PBE gives a 2D sheet of ordered WSe1.5S0.5 (remark: without LO-TO splitting) a highest zone-center phonon frequency of 384 cm⁻¹.

PET-MAD-S 1.6 (machine-learned potential) gives ordered Mo0.5W0.5B4 (C2/m) a shear modulus (Hill average) of 280.3 GPa and a Young's modulus (Hill average) of 637.0 GPa.

PBE predicts that Cl6InLiTl2 (P-3m1) (+2% strain applied along the [0001] axis) has a lattice constant a of 7.225 Å, a lattice constant c of 6.499 Å, a density of 4.200 g/cm³, a mean distance to the nearest neighbour of 2.709 Å, a shortest distance from In to its first shell of neighbours of 2.543 Å and a longest distance from In to its first shell of neighbours of 2.543 Å.

PBEsol gives HfIrSi (P-62m) a volume of 15 Å³ per atom.

PBEsol gives Ca2N2Zn (I4/mmm) (-2.4% strain applied along the [110] axis) a calculated smallest direct gap of 0.907 eV. In the lab, unstrained Ca2N2Zn (crystalline Ca2N2Zn, I4/mmm) shows a smallest direct gap of 1.9 eV (powder).

r2SCAN gives a 2D sheet of CrGeTe3 a net magnetic moment of 0.6 μB per atom.

PET-OMat-S (machine-learned potential) gives S3TeTiW (P3m1) (remark: doubtful: it includes the strain energy of another functional's geometry) a formation energy of -0.8 eV per atom.

PBE0 predicts that BST50 (P4/mmm) has a calculated band gap of 4.0 eV. Experimentally, BaSrTi2O6 (alloy, Pm-3m) has a band gap of 3.46 eV (film, optical absorption edge).